Calculated properties

compound, space group, expt., theory, remark, result
alpha-Si3N4, P31c, thermal conductivity = 59 W/(m K) (300 K), DFT-r2SCAN, -, lattice thermal conductivity along a at 300 K by the Boltzmann equation in r2SCAN 139.78 W/(m K); lattice thermal conductivity along b at 300 K by the Boltzmann equation in r2SCAN 139.78 W/(m K); lattice thermal conductivity along c at 300 K by the Boltzmann equation in r2SCAN 183.27 W/(m K); free path beyond which half of the heat is carried at 300 K by the Boltzmann equation in r2SCAN 666.0 nm; mean lattice thermal conductivity with one isotope of each element at 300 K by the Boltzmann equation in r2SCAN 158.26 W/(m K); share of the heat-carrying phonons' scattering that is by four-phonon collisions at 300 K by the Boltzmann equation in r2SCAN 1.4 %
LiScSiO4, Pnma, -, DFT-r2SCAN, -, lattice thermal conductivity along a at 300 K by the Boltzmann equation in r2SCAN 3.99 W/(m K); lattice thermal conductivity along b at 300 K by the Boltzmann equation in r2SCAN 5.47 W/(m K); lattice thermal conductivity along c at 300 K by the Boltzmann equation in r2SCAN 4.94 W/(m K); free path beyond which half of the heat is carried at 300 K by the Boltzmann equation in r2SCAN 25.4 nm; mean lattice thermal conductivity with one isotope of each element at 300 K by the Boltzmann equation in r2SCAN 4.83 W/(m K); share of the heat-carrying phonons' scattering that is by four-phonon collisions at 300 K by the Boltzmann equation in r2SCAN 10.5 %
CrOF, #59, -, r2SCAN+rVV10, without scattering by spins, lattice thermal conductivity along a at 300 K by the Boltzmann equation in r2SCAN 91.18 W/(m K); lattice thermal conductivity along b at 300 K by the Boltzmann equation in r2SCAN 45.84 W/(m K); lattice thermal conductivity along c at 300 K by the Boltzmann equation in r2SCAN 6.41 W/(m K); mean lattice thermal conductivity with one isotope of each element at 300 K by the Boltzmann equation in r2SCAN 48.29 W/(m K); lattice thermal conductivity in r2SCAN with dispersion forces at 300 K in the best direction 91.2 W/(m K)
stannite CuZn2GaSe4, -, -, DFT-r2SCAN, -, lattice thermal conductivity along a at 300 K by the Boltzmann equation in r2SCAN 9.17 W/(m K); lattice thermal conductivity along b at 300 K by the Boltzmann equation in r2SCAN 9.17 W/(m K); lattice thermal conductivity along c at 300 K by the Boltzmann equation in r2SCAN 9.94 W/(m K); free path beyond which half of the heat is carried at 300 K by the Boltzmann equation in r2SCAN 149.7 nm; mean lattice thermal conductivity with one isotope of each element at 300 K by the Boltzmann equation in r2SCAN 9.59 W/(m K); share of the heat-carrying phonons' scattering that is by four-phonon collisions at 300 K by the Boltzmann equation in r2SCAN 13.2 %
Ag2AlBSe4, #82, -, r2SCAN+rVV10, -, lattice thermal conductivity along a at 300 K by the Boltzmann equation in r2SCAN 0.79 W/(m K); lattice thermal conductivity along b at 300 K by the Boltzmann equation in r2SCAN 0.79 W/(m K); lattice thermal conductivity along c at 300 K by the Boltzmann equation in r2SCAN 0.57 W/(m K); free path beyond which half of the heat is carried at 300 K by the Boltzmann equation in r2SCAN 3.5 nm; mean lattice thermal conductivity with one isotope of each element at 300 K by the Boltzmann equation in r2SCAN 0.72 W/(m K); share of the heat-carrying phonons' scattering that is by four-phonon collisions at 300 K by the Boltzmann equation in r2SCAN 22.0 %
LiY2AlO, #123, -, DFT-r2SCAN, "without scattering by electrons; metallic, and in good metals electrons carry most of the heat; the lattice part leaves out scattering by electrons, so may be too high", lattice thermal conductivity along a at 300 K by the Boltzmann equation in r2SCAN 11.25 W/(m K); lattice thermal conductivity along b at 300 K by the Boltzmann equation in r2SCAN 11.25 W/(m K); lattice thermal conductivity along c at 300 K by the Boltzmann equation in r2SCAN 8.34 W/(m K); mean lattice thermal conductivity with one isotope of each element at 300 K by the Boltzmann equation in r2SCAN 10.33 W/(m K); lattice thermal conductivity in its best direction at 300 K by the Boltzmann equation in r2SCAN 11.25 W/(m K)
CdGa4Sb4S, #160, -, DFT-r2SCAN, -, lattice thermal conductivity along a at 300 K by the Boltzmann equation in r2SCAN 13.78 W/(m K); lattice thermal conductivity along b at 300 K by the Boltzmann equation in r2SCAN 13.78 W/(m K); lattice thermal conductivity along c at 300 K by the Boltzmann equation in r2SCAN 9.08 W/(m K); free path beyond which half of the heat is carried at 300 K by the Boltzmann equation in r2SCAN 157.1 nm; mean lattice thermal conductivity with one isotope of each element at 300 K by the Boltzmann equation in r2SCAN 12.42 W/(m K); share of the heat-carrying phonons' scattering that is by four-phonon collisions at 300 K by the Boltzmann equation in r2SCAN 15.7 %
Ba2ZnSb2, Ibam, -, DFT-r2SCAN, -, lattice thermal conductivity along a at 300 K by the Boltzmann equation in r2SCAN 1.46 W/(m K); lattice thermal conductivity along b at 300 K by the Boltzmann equation in r2SCAN 1.20 W/(m K); lattice thermal conductivity along c at 300 K by the Boltzmann equation in r2SCAN 1.69 W/(m K); free path beyond which half of the heat is carried at 300 K by the Boltzmann equation in r2SCAN 22.0 nm; mean lattice thermal conductivity with one isotope of each element at 300 K by the Boltzmann equation in r2SCAN 1.45 W/(m K); share of the heat-carrying phonons' scattering that is by four-phonon collisions at 300 K by the Boltzmann equation in r2SCAN 6.2 %
corundum-type gallium oxide, -, "Ga2O3 (β, C2/m): thermal conductivity = 0.2 W/(cm K)", DFT-r2SCAN, -, lattice thermal conductivity along a at 300 K by the Boltzmann equation in r2SCAN 14.16 W/(m K); lattice thermal conductivity along b at 300 K by the Boltzmann equation in r2SCAN 14.16 W/(m K); lattice thermal conductivity along c at 300 K by the Boltzmann equation in r2SCAN 16.93 W/(m K); free path beyond which half of the heat is carried at 300 K by the Boltzmann equation in r2SCAN 60.2 nm; mean lattice thermal conductivity with one isotope of each element at 300 K by the Boltzmann equation in r2SCAN 15.21 W/(m K); share of the heat-carrying phonons' scattering that is by four-phonon collisions at 300 K by the Boltzmann equation in r2SCAN 5.0 %
wolframite-type zinc molybdate, -, -, DFT-r2SCAN, -, lattice thermal conductivity along a at 300 K by the Boltzmann equation in r2SCAN 3.59 W/(m K); lattice thermal conductivity along b at 300 K by the Boltzmann equation in r2SCAN 1.86 W/(m K); lattice thermal conductivity along c at 300 K by the Boltzmann equation in r2SCAN 5.29 W/(m K); free path beyond which half of the heat is carried at 300 K by the Boltzmann equation in r2SCAN 6.3 nm; mean lattice thermal conductivity with one isotope of each element at 300 K by the Boltzmann equation in r2SCAN 3.61 W/(m K); share of the heat-carrying phonons' scattering that is by four-phonon collisions at 300 K by the Boltzmann equation in r2SCAN 10.7 %
NaNb2O4(AsO4), P21/c, -, DFT-r2SCAN, -, lattice thermal conductivity along a at 300 K by the Boltzmann equation in r2SCAN 2.78 W/(m K); lattice thermal conductivity along b at 300 K by the Boltzmann equation in r2SCAN 1.19 W/(m K); lattice thermal conductivity along c at 300 K by the Boltzmann equation in r2SCAN 1.65 W/(m K); free path beyond which half of the heat is carried at 300 K by the Boltzmann equation in r2SCAN 11.9 nm; mean lattice thermal conductivity with one isotope of each element at 300 K by the Boltzmann equation in r2SCAN 1.87 W/(m K); share of the heat-carrying phonons' scattering that is by four-phonon collisions at 300 K by the Boltzmann equation in r2SCAN 11.6 %
Gd6NiTe2, #189, -, DFT-r2SCAN, "without scattering by electrons or spins; metallic, and in good metals electrons carry most of the heat; the lattice part leaves out scattering by electrons, so may be too high", lattice thermal conductivity along a at 300 K by the Boltzmann equation in r2SCAN 2.02 W/(m K); lattice thermal conductivity along b at 300 K by the Boltzmann equation in r2SCAN 2.02 W/(m K); lattice thermal conductivity along c at 300 K by the Boltzmann equation in r2SCAN 2.88 W/(m K); mean lattice thermal conductivity with one isotope of each element at 300 K by the Boltzmann equation in r2SCAN 2.34 W/(m K); lattice thermal conductivity in its best direction at 300 K by the Boltzmann equation in r2SCAN 2.88 W/(m K)